Simulation summary

r²SCAN gives Pt3AuZn4 (space group P4/mmm) a mean density of states in a window of roughly ±0.4 eV centred on E_F of 0.232 states/eV per atom. r²SCAN gives a (100) slab of V5Mo2 (roughly 9 Å in thickness, corresponding to a {332} face of the cubic parent) a computed energy gap of 0.00 eV. r²SCAN gives the (001) surface of MgYGe (space group I4/mmm) (22.7 Å film) a mean NN distance of 2.954 Å, a slab thickness between the outermost nuclei of 20.29 Å and a shortest interatomic distance of 2.928 Å. GGA-PBEsol predicts that Cu_Mg in MgGd3O (space group R-3m) (1 in every 6 substituted) has a ΔE_sub of 0.60 eV. r²SCAN gives Ti_Bi in Li2YBiTe4 (space group P2/m) (1 in every 4 substituted) a net μ_spin per cell of 1 μ_B and a maximum site-projected spin moment of 0.998 μ_B. PET-OMat-S (machine-learned potential) gives Ge substituting for Si in Mn3Co4Si (space group I4/mmm) (1 in 4) a ΔE_sub of 0.78 eV. HISS gives Ga7P2As5 (space group I-4m2) a computed widest band gap in the vicinity of the Fermi level of 2.172 eV and a computed highest occupied to lowest unoccupied eigenvalue gap of 2.172 eV. In the lab, GeS2 (I-42d) shows a volume of 22.88 Å³/atom (diffraction). LDA predicts that GeS2 (space group P21/c) has an atomic volume of 22.3 A^3/atom. r²SCAN gives the (010) face of La2NiAu2 (space group C2/m) (t_film = 4.0 Å) a mean NN distance of 2.545 Å, a slab thickness between the outermost nuclei of 3.214 Å and a shortest interatomic distance of 2.326 Å. HSE gives Fe_Cu in stannite-type Cu2ZnGeS4 (1 in every 10 substituted) (remark: doubtful: it includes the strain energy of another functional's geometry) a ΔE_sub of 0.35 eV. HLE16 gives the (101) face of tetragonal scheelite BiVO4 (space group I41/a) (t_film = 4.7 Å) an electron affinity χ of 5.00 eV. r²SCAN predicts that Sn_As (site 2 of 2) in Ti3Ni4As4 (space group I-42m) (1 in every 12 substituted) has a net μ_spin per cell of 0.994 μ_B and a maximum site-projected spin moment of 0.194 μ_B. r²SCAN+D3(BJ) gives HfSeH2 (space group R-3m) an a-axis lattice constant of 3.477 Å and a c-axis length of 29.10 Å. r²SCAN predicts that the (001) face of SrCaAuN (space group Cmcm) (t_film = 9.8 Å) has a mean NN distance of 2.584 Å, a slab thickness between the outermost nuclei of 7.465 Å and a shortest interatomic distance of 2.397 Å. HSE predicts that neutral V_Al (site 1 of 3) in La2Au3AgAl4 (space group P-4m2) (30-atom host supercell) has a mean density of states in a window of roughly ±0.4 eV centred on E_F of 0.472 states/eV per atom. r²SCAN predicts that the (11-20) face of Sc3HfPd4 (space group R-3m) (t_film = 4.6 Å) has a work function Φ of 3.50 eV. HSE gives MgSO4 (space group F-43m) a computed energy gap of 7.11 eV. SCAN+rVV10 predicts that a (010) slab of BaSi2 (around 8 Å in thickness) has an E_vac − E_VBM of 3.58 eV. r²SCAN gives Cl substituting for Se in Nb5Se4 (space group I4/m) (1 in 12) a ΔE_sub of 1.11 eV. GGA-PBEsol gives the (100) surface of YRuSi (space group P4/nmm) (6.2 Å film) a surface energy σ of 1.87 J/m^2. rVV10 predicts that Nb12CuPb3 (space group Fm-3) has an atomic volume of 19.2 A^3/atom. r²SCAN predicts that Pd5Ni (space group R32) has an atomic volume of 14.5 A^3/atom. r²SCAN+D3(BJ) gives Zr2TaSe6 (space group R-3) (remark: doubtful: the average over energy may be far from the value at the Fermi level itself, and can even change the other way) a mean density of states in a window of roughly ±0.2 eV centred on E_F of 0.407 states/eV per atom. MS-PBEl gives neutral V_Ti (site 3 of 4) in Ti8ZnSb2 (space group P-1) (33-atom host supercell) (remark: doubtful: the average over energy may be far from the value at the Fermi level itself, and can even change the other way) a mean density of states in a window of roughly ±0.4 eV centred on E_F of 1.108 states/eV per atom. r²SCAN gives CoPtNi2Ge2 (space group P4mm) an atomic volume of 12.8 A^3/atom. r²SCAN gives Cs_K (site 2 of 2) in K4Zr5O12 (space group P-3m1) (1 in every 8 substituted) a ΔE_sub of 0.73 eV. GFN1-xTB (tight binding) gives Zr_Ti in Ti2O3 (space group Immm) (12.5% Zr-doped) a mean density of states in a window of roughly ±0.4 eV centred on E_F of 1.323 states/eV per atom. HSE gives the (11-20) face of MgZn2N2 (space group P-3m1) (t_film = 5.0 Å) a computed direct gap E_g,dir of 0.738 eV. r²SCAN predicts that a (001) slab of Pt3AgCu8 (thickness ≈ 13 Å, indexed as {111} in the underlying cubic cell, Co substituted for the outermost Cu) (remark: doubtful: the cells may differ in a second way, such as a distortion that only some of them made, so their differences needn't come from the stated change) has a mean density of states in a window of roughly ±0.2 eV centred on E_F of 0.512 states/eV per atom. GGA-PBEsol predicts that a (001) slab of CoPt (approx. thickness 7 Å, Ni instead of the outermost Pt) has a mean NN distance of 2.380 Å, a thickness d from the bottommost to the topmost atom of 4.483 Å and a distance from a substituted site to the nearest host atom in the film of 2.380 Å. r²SCAN+rVV10 gives Ti2VC (space group P63/mmc) a mean density of states in a window of roughly ±0.2 eV centred on E_F of 0.998 states/eV per atom. As measured, GeSe (Pnma) has a band gap of 1.08 eV (powder, optical reflectance). LDA predicts that alpha-GeSe (space group Pnma) has a computed energy gap of 0.75 eV.